Computed values

Formula & Symmetry & System & Functional & Theoretical band gap [eV] & lab value \\
\hline
Tl₃AsSe₂S & Cm & - & r2SCAN & 0.97 & - \\
Ag₂Cu₃Cl₄Br & R3m & - & LDA & 0.00 & - \\
wurtzite ZnS & - & (112̄0)-oriented surface, 5.7 Å thick layer & HSE06@PBE & 3.99 & bulk ZnS (2H, P63mc): band gap = 3.91 eV (2 K, gap at Gamma) \\
Au & Fm3̄m & (001)-oriented surface, 10.4 Å thick layer & PBE & 0.00 & bulk Au (Fm-3m): band gap = 0 eV (a metal, no gap) \\
W₂Mo & Cmmm & (010)-oriented surface, 14.3 Å thick layer & r2SCAN & 0.00 & - \\
ordered Ba₀.₅Sr₀.₅Zr₀.₅Ti₀.₅O₃ & F4̄3m & - & PBE & 2.39 & - \\
NaI & Fm-3m & (110) surface, 6.8 Å film & PBEsol & 2.99 & bulk NaI (Fm-3m): band gap = 5.9 eV (at an uncertain temperature) \\
thortveitite-type In₂Ge₂O₇ & - & (110)-oriented surface, 15.7 Å thick layer & PBEsol & 1.64 & bulk In2Ge2O7 (C2/m): band gap = 4.43 eV \\